First-principles data

- InGa4P4Sb [Cm]: r2SCAN meta-GGA volume 22.8 Å³ per atom
- Al5PtAgRh [P3m1]: r2SCAN meta-GGA volume 15.7 Å³ per atom
- silver aluminium sulfide [P3m1], +1% uniaxial strain along [11-20]: WC volume 18.3 Å³ per atom [experiment: unstrained AgAlS2 (P3m1): volume 18.14 Å³/atom (diffraction)]
- Pt2Zn4GaSi [P-6m2]: r2SCAN meta-GGA volume 15.3 Å³ per atom
- Sr4Sb2S [I4/mmm]: HSE06 hybrid DFT volume 36.8 Å³ per atom
- Al3Cu2Pd [P4/mmm], -0.8% biaxial strain in the (001) plane: r2SCAN-L volume 13.4 Å³ per atom
- chromium diarsenide [C2/m]: OFR2 volume 15.0 Å³ per atom
- Al2Nb2C3 [C2/m]: PET-MAD-S 1.6 (machine-learned potential) volume 11.8 Å³ per atom
- LaYNi2Ge4 [Amm2]: PET-OMAD-S (machine-learned potential) volume 18.0 Å³ per atom
- Zn3Pt [I4/mmm]: vdW-DF-cx volume 13.9 Å³ per atom
- CrScO4 [I4_1/amd], spins alternating (001) planes: r2SCAN meta-GGA volume 11.7 Å³ per atom
- Co4PtSi5 [P4/m]: DFT (PBEsol) volume 11.2 Å³ per atom
- PtAuPb2 [Pmma]: r2SCAN meta-GGA volume 23.6 Å³ per atom
- CoCdCsH6 [P312], at 9 GPa: PET-OMat-S (machine-learned potential) volume 11.5 Å³ per atom
- RbMgCrBr6 [P312]: r2SCAN meta-GGA volume 33.5 Å³ per atom
- TiRuAl [Amm2], -3% uniaxial strain along [001]: PET-OMAD-S (machine-learned potential) volume 14.9 Å³ per atom
- cubic perovskite rubidium lead trichloride [Pm-3m]: SG4 volume 35.6 Å³ per atom
- Ag4Nb [I4/m]: HSE06 hybrid DFT volume 17.4 Å³ per atom
- AuAgCs8Br6 [Immm]: PET-OMAD-S (machine-learned potential) volume 46.8 Å³ per atom
- Cs2Na2NiPdSe4 [Pmm2]: r2SCAN+rVV10 volume 27.9 Å³ per atom
- Cs2Cu2ZrTe4 [C222], -1.5% biaxial strain in the (001) plane: r2SCAN meta-GGA volume 33.5 Å³ per atom
- ScCs2Br5 [P4/mmm]: DFT (PBEsol) volume 38.9 Å³ per atom
- SnNi2La2SiAs2 [P4mm]: HSE06 hybrid DFT volume 21.5 Å³ per atom
- Cd2LaNi [Cmcm]: DFT (PBEsol) volume 20.9 Å³ per atom